First-principles data

Within DFT-HSE06, Ir4Si9 (I4/m) is found to have a computed bandgap of 0.00 eV.

sodium zinc orthosilicate (Pc) was studied in DFT-HSE06, where its computed bandgap equals 5.11 eV.

NbXeF7 (P-1) was studied in DFT-HSE06, where its computed bandgap equals 5.03 eV.

Within DFT-HSE06, CaCr6Te13O36 (P3) is found to have a computed bandgap of 3.88 eV.

Within DFT-HSE06, sodium tetrasilicate (P21/c) is found to have a computed bandgap of 6.69 eV.

Within r2SCAN+rVV10, YbSc2ZrS6 (C2/m) is found to have a computed bandgap of 0.00 eV.

LaY3Hf2Ta2N10 (P1) was studied in DFT-r2SCAN, where its computed bandgap equals 0.64 eV.

Within DFT-r2SCAN, PbCe2ThGe4O16 (C222) is found to have a computed bandgap of 2.01 eV.

Within DFT-HSE06, BaTbMgFeO5 (P4mm) (remark: 4f levels left out) is found to have a computed bandgap of 3.81 eV.

Na7Ba4CaMg4SiO4(PO4)7 (P1) was studied in DFT-HSE06, where its computed bandgap equals 6.79 eV.

LiTlAgInSe4 (I-4) was studied in r2SCAN+rVV10, where its computed bandgap equals 0.68 eV.

Cs16Ag7Bi8InBr48 (I4) was studied in HSEsol, where its computed bandgap equals 1.04 eV.

Nd(NH2SO3)3·2H2O (P-1) was studied in r2SCAN+D4 (remark: 4f levels left out), where its computed bandgap equals 6.23 eV.

Within DFT-HSE06, low cristobalite (silica) is found to have a computed bandgap of 7.51 eV. In the lab, SiO2 (amorphous, fused silica) shows a band gap of 9.0 eV (298 K).

Within DFT-r2SCAN, Sc3InHfN5 (R3m) is found to have a computed bandgap of 0.00 eV.

Within r2SCAN0, YMg15ScSi7O32 (Cm) is found to have a computed bandgap of 7.60 eV.

K2Pt3S4 (Fmmm) was studied in DFT-HSE06, where its computed bandgap equals 2.24 eV.

Within DFT-PBEsol, LaYO2 (Pnma) is found to have a computed bandgap of 0.00 eV.

K11CuSi12O12N12 (P1) was studied in DFT-HSE06, where its computed bandgap equals 4.53 eV.

B6PoO12 (R-3) was studied in DFT-HSE06, where its computed bandgap equals 2.93 eV.

Within DFT-r2SCAN, Cs4Cd6S9 (P-1) is found to have a computed bandgap of 2.32 eV.

AgZn6AlTe2S6 (Pmn21) was studied in DFT-HSE06, where its computed bandgap equals 2.78 eV.

CaZn(AsO4)(OH) (P212121) was studied in DFT-HSE06, where its computed bandgap equals 4.87 eV.

Within DFT-PBEsol, Ba3Sc2Cu6In2O5 (Pmm2) is found to have a computed bandgap of 0.00 eV.

V7S8 (C2/m) was studied in DFT-HSE06, where its computed bandgap equals 0.73 eV.

Within HSEsol, RbAs3O6 (P-1) is found to have a computed bandgap of 5.04 eV.

Within DFT-r2SCAN, V2W (Cmme) is found to have a computed bandgap of 0.00 eV.

Within DFT-HSE06, Ba5Sb2O2 (Amm2) is found to have a computed bandgap of 0.91 eV.

K2Sc12Ge3PS11 (P1) was studied in DFT-r2SCAN, where its computed bandgap equals 0.00 eV.

Within DFT-r2SCAN, alpha-BaZn2As2 (Pnma) is found to have a computed bandgap of 0.53 eV. When BaZn2As2 (tetragonal ThCr2Si2-type (beta), I4/mmm) is measured, the band gap is 0.23 eV (ceramic, four-probe dc conductivity).

Within DFT-HSE06, CsLaTi2O6 (P4/mmm) is found to have a computed bandgap of 3.88 eV.

Within DFT-r2SCAN, Ta2RuAu (Fm-3m) is found to have a computed bandgap of 0.00 eV.